Calculations on Al1 Li2 O4 V1 (space group Pmmn, no. 59) with PBEsol yield an atomic volume of 9.7 A^3/atom. With PBE, we obtain for the Ca_Hf (q = 0) defect in Ca1 Hf2 Mg1 P4 (space group P4/mmm, no. 123) (periodic cell with 64 atoms) a mean density of states in a window of roughly ±0.4 eV centred on EF of 0.294 states/eV per atom. With MACE-MPA-0 (machine-learned potential), we obtain for Al1 Ga1 Se3 (space group R32, no. 155) an arithmetic mean of the Voigt and Reuss shear moduli of 23.07 GPa, a VRH-averaged elastic modulus E of 62.06 GPa, an elastic stiffness c11 of 106.4 GPa, an elastic stiffness c12 of 59.48 GPa, an elastic stiffness c13 of 38.57 GPa and an elastic stiffness c33 of 115.0 GPa. With PBE, we obtain for the Sb_S defect (next to 2 Cd and 2 Hg) in Cd2 Hg1 S3 (space group Cm, no. 8) (1 of 15 replaced) a ΔE_sub of 2.00 eV. With PBEsol, we obtain for Ge2 O15 Sn1 W3 (space group Cm, no. 8) (remark: doubtful) a hole effective mass mh* harmonically averaged over directions of 4.409 m_e. With SCAN, we obtain for Cd3 Pr1 (space group Fm3̄m, no. 225) (remark: not the ground state) an atomic volume of 23.8 A^3/atom. With PET-OMat-S (machine-learned potential), we obtain for the (101̄0) face of Mo1 N2 Ti1 (space group P3̄m1, no. 164) (9.8-Å-thick slab) a γ_surf of 1.52 J m-2. Calculations on the (112̄0) face of Pb1 Se2 Ta1 (space group P6̄m2, no. 187) (6.8-Å-thick slab) with r²SCAN+rVV10 yield a work function of 4.36 eV. Calculations on Mg1 O2 Zn1 (space group Cm, no. 8) with PBE yield a unit-cell parameter a of 11.87 Å, a length of lattice vector b of 3.303 Å, a unit cell dimension c of 5.677 Å, a density of 4.116 g/cc, an average nearest-neighbor distance ⟨dNN⟩ of 1.989 Å and a β (conventional cell) of 118.1 deg. Calculations on Se substituting for P in MnTiP2 (space group P-3m1) (25% Se) with PBE yield a unit-cell parameter a of 3.430 Å, a unit cell dimension c of 5.945 Å, a ⟨dNN⟩ (dopant site, 6-fold coordination) of 2.586 Å and a volume change per atom of 5.027 %. With PBE, we obtain for Cd2PI (space group P3m1) a unit-cell parameter a of 4.417 Å and a unit cell dimension c of 7.963 Å. Calculations on the V_Au (q = 0) defect in C15 Au₂Bi (periodic cell with 24 atoms) with r²SCAN (remark: doubtful) yield a mean density of states in a window of roughly ±0.4 eV centred on EF of 0.272 states/eV per atom. With r²SCAN, we obtain for Bi2Te2S (space group R3m) a calculated smallest valence-to-conduction band gap at the same k-point of 0.836 eV. Experimentally, Bi2Te2S (R-3m) has a band gap of 0.22 eV (polycrystal, from the Seebeck coefficient against temperature). Calculations on Ir1 Si2 Ti1 (space group P2₁/m, no. 11) with PBEsol yield a unit-cell parameter a of 4.643 Å, a length of lattice vector b of 3.992 Å, a unit cell dimension c of 6.105 Å, a density of 8.816 g/cc, an average nearest-neighbor distance ⟨dNN⟩ of 2.426 Å and a β (conventional cell) of 99.48 deg. Calculations on the (11-20) surface of SrAl2Si2 (space group P-3m1) (6.3 Å film) with PBEsol yield a work function of 3.82 eV. With SevenNet-0 (machine-learned potential), we obtain for the (100) face of Hf1 O4 Sn1 (space group C2/m, no. 12) (10.5-Å-thick slab) a γ_surf of 1.17 J m-2. With PBE, we obtain for the (112̄0) face of Al5 As4 P1 (space group R3m, no. 160) (6.0-Å-thick slab) an ionisation energy of 5.39 eV. With PBEsol, we obtain for a neutral Si-on-Co antisite in fluorite-type CoSi2 (space group Fm-3m) (24-atom cell, Si-rich) a ΔEf of 0.60 eV. Calculations on a nanosheet of Br3 C4 I1 Y4 with PBEsol (remark: doubtful) yield a mean density of states in a window of roughly ±0.4 eV centred on EF of 0.238 states/eV per atom. Calculations on the V_O (q = 0) defect (site 1 of 3) in Ge1 O6 Si2 (space group C2, no. 5) (periodic cell with 36 atoms) with WC yield a calculated maximum gap around the Fermi energy of 4.631 eV and a calculated energy gap between occupied and unoccupied states of 4.631 eV. With PBE, we obtain for Ge2 Sb1 Ta1 (space group R3m, no. 160) a mean density of states in a window of roughly ±0.2 eV centred on EF of 0.543 states/eV per atom and a mean Fermi velocity ⟨vF⟩ of 3.903 10⁵ m/s. With PBE, we obtain for Al1 Bi1 Ni2 (space group Pmn2₁, no. 31) a mean density of states in a window of roughly ±0.2 eV centred on EF of 0.544 states/eV per atom. Calculations on Bi1 O7 Sb1 Y2 (space group Imma, no. 74) with PW91 yield an enthalpy of formation of -2.38 eV atom⁻¹. Calculations on Al1 I2 Pd4 Ru1 (space group I4/mmm, no. 139) with PBE+D3(BJ) yield an atomic volume of 19.6 A^3/atom. With PBEsol+D3(BJ), we obtain for P2 Sn1 Zn1 (space group P4̄m2, no. 115) a calculated maximum gap around the Fermi energy of 0.444 eV and a calculated energy gap between occupied and unoccupied states of 0.444 eV. In experiments on P2 Sn1 Zn1 (chalcopyrite, I-42d), the band gap is 1.45 eV (300 K, direct, undoped). With rev-vdW-DF2, we obtain for As1 Cl1 S2 Sn4 (space group Pm, no. 6) an enthalpy of formation of -0.49 eV atom⁻¹. Calculations on the (110) face of Au4 Ti1 (space group I4/m, no. 87) (4.5-Å-thick slab) with PBE yield a work function of 4.44 eV. With PBEsol, we obtain for the Bi_Mg defect (site 2 of 2) in Mg4 O8 Sn1 Zr1 (space group P2/m, no. 10) (doped with 25% bismuth) a calculated energy gap between occupied and unoccupied states of 0.000 eV. Calculations on Ag3 Al5 (space group Amm2, no. 38) with PBEsol yield a mean density of states in a window of roughly ±0.4 eV centred on EF of 0.346 states/eV per atom. Calculations on a nanosheet of Br4 Ca1 Cd1 (space group C2/m, no. 12) (1 monolayer) with HSEsol yield an ionisation energy of 8.26 eV. With HSE06@PBE, we obtain for the (110) surface of stishovite (SiO2) (space group P42/mnm) (8.9 Å film) a calculated smallest valence-to-conduction band gap at the same k-point of 5.595 eV. In the lab, bulk SiO2 (P42/mnm) shows an optical gap of 8.75 eV (single crystal, 290 K, optical absorption threshold). With PET-OMat-S (machine-learned potential), we obtain for the (100) surface of Cu2Sb-type MnAlGe (space group P4/nmm) (9.6 Å film) a γ_surf of 1.33 J m-2.